Computed values

Within PBE+D3(BJ), InAlO₃ (Pm-3m) (under 6 GPa pressure) is found to have a volume of 9.8 Å³/atom.
TaSbO₅ (Pm) (under uniaxial strain of +3.6% in the [010] direction) was studied in MACE-MPA-0 (machine-learned potential), where its volume equals 14.7 Å³/atom.
DyNiIn₃ (Pm-3m) was studied in DFT-PBE, where its volume equals 21.3 Å³/atom.
Ta₂Ga₃ (P4/m) was studied in DFT-r2SCAN, where its volume equals 16.1 Å³/atom.
diamond cubic Si was studied in DFT-PBE, where its volume equals 20.4 Å³/atom. In experiments on it, the volume is 20.02 Å³/atom (298 K, diffraction).
Nb2ZrMoO8 (Pmm2) (+1.5% uniaxial strain along [010]) was studied in MACE-MPA-0 (machine-learned potential), where its volume equals 11.1 Å³/atom.
Within GFN1-xTB (tight binding), ZrMo₂ReS₈ (P3m1) (-2.4% biaxial strain parallel to (0001)) (remark: doubtful: it relaxed to a cell whose proportions differ from the given one's by over 8%) is found to have a volume of 17.7 Å³/atom.
CdZnSn2Sb4 (I-4) (-3% uniaxial strain along [100]) was studied in DFT-PBE, where its volume equals 34.1 Å³/atom.
Within MACE-MPA-0 (machine-learned potential), Zr₂GeSiO₈ (P3m1) is found to have a volume of 24.6 Å³/atom.
Within SevenNet-l3i5 (machine-learned potential), Ag₄In (P-6m2) (+2.4% biaxial strain parallel to (0001)) is found to have a volume of 19.7 Å³/atom.
Within PET-MAD-S 1.6 (machine-learned potential), Hf₂Ge (I4/mcm) (+3% biaxial strain parallel to (100)) is found to have a volume of 19.9 Å³/atom.
ordered Na₀.₅Li₀.₅Se (P3m1) was studied in DFT-PBEsol, where its volume equals 22.0 Å³/atom.
Within GFN1-xTB (tight binding), CuPt-ordered InP₀.₅As₀.₅ (R3m) (+3% biaxial strain parallel to (0001)) is found to have a volume of 28.2 Å³/atom.
Within DFT-PBEsol, Cr6IrPd (P-6m2) is found to have a volume of 12.1 Å³/atom.
zincblende SiC was studied in non-SCC DFTB (tight binding), where its volume equals 10.5 Å³/atom. Measurements on SiC (F-43m) find a volume of 10.35 Å³/atom (diffraction).
RuCuAl (P3m1) (under 9 GPa pressure) was studied in LAK, where its volume equals 13.2 Å³/atom.